{"compound": "Mg2CdZn3O6", "space_group": "P3m1", "method": "DFT-PBEsol", "directionally averaged hole effective mass (harmonic mean) [m_e]": 1.093}
{"compound": "Ta2O5", "space_group": "Cmmm", "method": "TPSS", "remark": "doubtful: it includes the strain energy of another functional's geometry", "ΔHf [eV per atom]": -2.82, "experiment": "Ta2O5 (phase not stated): formation enthalpy -2062 kJ/mol"}
{"compound": "TiWMoC2", "space_group": "R3m", "method": "PET-OMat-S (machine-learned potential)", "wavenumber of the lowest-lying optical phonon at the Brillouin zone centre (negative if imaginary) [cm^-1]": 107.9}
{"compound": "ordered HfS1.25Te0.75", "space_group": "Cm", "method": "DFT-PBEsol", "ΔHf [eV per atom]": -1.28}
{"compound": "ZrSiC2", "space_group": "P3m1", "system": "+1.6% biaxial strain in the (0001) plane", "method": "PET-OMat-S (machine-learned potential)", "energy relative to the unstrained structure [meV/atom]": 6.570, "average in-plane normal stress (+ tensile, − compressive) [GPa]": 4.724}
{"compound": "Bi2ScAlO6", "space_group": "P4/mmm", "method": "DFT-PBEsol", "calculated lowest direct bandgap [eV]": 1.227}
{"compound": "ordered Sn0.4Ge0.3Si0.3", "space_group": "Imm2", "system": "+0.75% uniaxial strain along [001]", "method": "PET-OMAD-S (machine-learned potential)", "cell volume per atom [A^3/atom]": 26.4}
{"compound": "Ba2ScTaO6", "space_group": "P4/mmm", "system": "-2.4% biaxial strain in the (001) plane", "method": "DFT-PBE", "remark": "without LO-TO splitting", "highest-frequency Γ mode without LO–TO splitting [cm^-1]": 691}
{"compound": "Li2O", "space_group": "Pn-3m", "method": "DFT-PBEsol", "remark": "without LO-TO splitting", "highest-frequency Γ mode without LO–TO splitting [cm^-1]": 746, "experiment": "Li2O (antifluorite, Fm-3m): highest zone-centre phonon 520 cm⁻¹ (powder, Raman spectroscopy)"}
{"compound": "Ir3AuAlB7", "space_group": "Pm", "method": "PET-OMat-S (machine-learned potential)", "wavenumber of the lowest-lying optical phonon at the Brillouin zone centre (negative if imaginary) [cm^-1]": 39.41}
{"compound": "ordered Sn1.5Ge0.5SiN4", "space_group": "Pm", "system": "+1% biaxial strain in the (001) plane", "method": "DFT-PBEsol", "longest center-to-vertex distance in the Sn coordination polyhedron [Å]": 2.083, "(001) out-of-plane strain [%]": -0.883}
{"compound": "SrCaPI", "space_group": "Pmm2", "system": "at 1.5 GPa", "method": "MACE-MPA-0 (machine-learned potential)", "cell volume per atom [A^3/atom]": 41.0}
{"compound": "Ga5AlP2As4", "space_group": "R3", "system": "at 6 GPa", "method": "DFT-PBE", "directionally averaged hole effective mass (harmonic mean) [m_e]": 0.209}
{"compound": "ordered PtNiGe0.5Si1.5", "space_group": "Pm", "system": "+3.6% uniaxial strain along [001], other dimensions held", "method": "DFT-PBE", "mean NN distance [Å]": 2.391, "shortest Ni–neighbor distance in the first coordination shell [Å]": 2.332, "longest center-to-vertex distance in the Ni coordination polyhedron [Å]": 3.022}
{"compound": "ordered In0.5Ga0.5AlSe3", "space_group": "R3", "system": "+2.4% biaxial strain in the (0001) plane", "method": "LAK", "remark": "doubtful: the cell isn't fully relaxed", "calculated lowest direct bandgap [eV]": 0.734}
{"compound": "Al3P2As", "space_group": "P3m1", "system": "+2.25% shear strain between [11-20] and [1-100]", "method": "GW (G₀W₀@PBE)", "calculated band gap [eV]": 1.89}